Calculated properties

When BP (adamantine, F-43m) is measured, the band gap is 2.0 eV (300 K). With GW (G₀W₀@PBE), we obtain for wurtzite BP a calculated band gap of 1.77 eV.

Calculations on Sc2Ge2Te5 [P-3m1] (biaxially strained by +2.4% in the (0001) plane, cell otherwise fixed) with DFT (PBE) yield a calculated band gap of 0.78 eV.

With PBEsol+D3, we obtain for AlCl3 [C2/m] (+2% biaxial strain in the (001) plane) a calculated band gap of 4.96 eV.

Calculations on OsSnSe [Pmn21] (lattice parameters set to OsSnS values) with GW (G₀W₀@PBE) yield a calculated band gap of 0.89 eV.

With DFT (PBE), we obtain for FeSe [P4/nmm] (+3% [110] uniaxial strain) (remark: doubtful) a calculated band gap of 0.00 eV.

Calculations on RbGa3 [I-4m2] ((100) in-plane biaxial strain of +1.2%) with HSE06@PBE (remark: doubtful: the step to a band edge, which was taken from another method's bands, may not hold here) yield a calculated band gap of 0.37 eV.

With DFT (PBEsol), we obtain for LaLuAl2O6 [P4/mmm] (at a pressure of 1.5 GPa) a calculated band gap of 3.16 eV.

Calculations on Ge2Ga2Te5 [P-3m1] with rev-vdW-DF2 yield a calculated band gap of 0.00 eV.

With HSE06@PBE, we obtain for Cd2SSe [Cm] (ordered Cm structure with 50% unlike-atom pairs) a calculated band gap of 1.56 eV.

Calculations on GaAlN2 [P3m1] (-1% uniaxial strain along [0001]) with GW (G₀W₀@PBE) yield a calculated band gap of 4.26 eV.

Calculations on CoCdB2 [Amm2] (at a pressure of 5 GPa) with DFT (PBEsol) yield a calculated band gap of 0.00 eV.

Calculations on ScInO3 [P63/mmc] with hybrid DFT (HSE06) yield a calculated band gap of 3.73 eV.

When unstrained CdTe (F-43m) is measured, the band gap is 1.5 eV (single crystal, 300 K, photoacoustic absorption edge). Calculations on zinc-blende CdTe [F-43m] (+3% biaxial strain in the (111) plane, other dimensions held) with DFT (LDA) yield a calculated band gap of 0.29 eV.

Experimentally, SrHfO3 (Pm-3m) has a band gap of 6.1 eV (cubic perovskite). Calculations on cubic SrHfO3 [Pm-3m] with GW (G₀W₀@PBEsol) yield a calculated band gap of 5.50 eV.

With WC, we obtain for BaSrRu2O6 [Imm2] (biaxially strained by +2% in the (001) plane, cell otherwise fixed) a calculated band gap of 0.00 eV.

Calculations on Tl2SrPbI6 [C2/m] (-4.5% biaxial strain in the (001) plane, other dimensions held) with DFT (r2SCAN) yield a calculated band gap of 2.77 eV.